First-principles data

Compound	Symmetry	Case	observed	Functional	Volume [Å³ per atom]
Fe2MnAl	I4/mmm	-	-	r2SCAN meta-GGA	12.6
LaV3O9	P2_1/m	-	-	r2SCAN meta-GGA	13.3
Th3MnSi5	P-62c	-	-	r2SCAN meta-GGA	20.6
Ni6SiTe2	I4mm	-	-	r²SCAN+rVV10	13.9
KLa2AuO5	P4/mbm	-	-	r2SCAN meta-GGA	15.9
Ca2NiSi3	Fddd	-	-	r2SCAN meta-GGA	19.9
Cs5Y6CuSe6S6	P321	-	-	r²SCAN+rVV10	30.1
MnAl7Nb7WO32	Pm	-	-	r2SCAN meta-GGA	11.9
Rh2Pt8Si5	I4/mmm	-	-	r2SCAN meta-GGA	15.1
InZr4N3	P6_3/mmc	-	-	r2SCAN meta-GGA	14.7
Zn4PoTe2Se	I-4	-	-	HSE06+D3	26.8
Ba6Lu6RhPd24Zn8	Pm-3m	-	-	r2SCAN meta-GGA	19.9
Hf13Mo3N16	P3m1	-	-	r2SCAN meta-GGA	11.3
HfAsN	Cmcm	-	-	r2SCAN meta-GGA	18.2
β-BiFeO3	-	-	BiFeO3 (R3c): volume 12.36 Å³/atom (296 K, diffraction)	r²SCAN+U	12.0
InNbF8	P1	-	-	r²SCAN+rVV10	14.7
CuTa2O6	Cmmm	-	-	r²SCAN+U+rVV10	11.6
Ni4IrPd3	P4/mmm	-	-	r2SCAN meta-GGA	12.9
Sc4VC4	C2/m	-	-	r2SCAN meta-GGA	13.2
La6UO12	R-3	-	volume 16.62 Å³/atom (diffraction)	r2SCAN meta-GGA	16.7
RhPd5	P-3m1	-	-	r2SCAN meta-GGA	14.8
BaSrCaONF	Pnma	-	-	HSE06 hybrid DFT	18.1
Bi5Ge2O12	C2/m	-	-	r2SCAN meta-GGA	13.9
SrCaSc2Sb2S2	I4/mmm	-	-	r2SCAN meta-GGA	25.9
CuBTe2	Pna2_1	-	-	HSE06+D3	20.7
Hf3Ge7TcSiF32	Pm	-	-	r²SCAN+rVV10	14.6
CuSc27N26	Fm-3m	ISPIN = 1	-	r2SCAN meta-GGA	11.6
Y6PtTe5	P-3m1	-	-	r²SCAN+D4	28.4
Fe15Co12Cu2Ga3	P4/mmm	-	-	r2SCAN meta-GGA	11.6
Ga2AlTaSb2O12	P2/c	-	-	r2SCAN meta-GGA	10.4
AgGaAl2C	R-3m	-	-	r2SCAN meta-GGA	14.0
NaSn2As2	R-3m	-	volume 25.55 Å³/atom (diffraction)	r2SCAN meta-GGA	25.9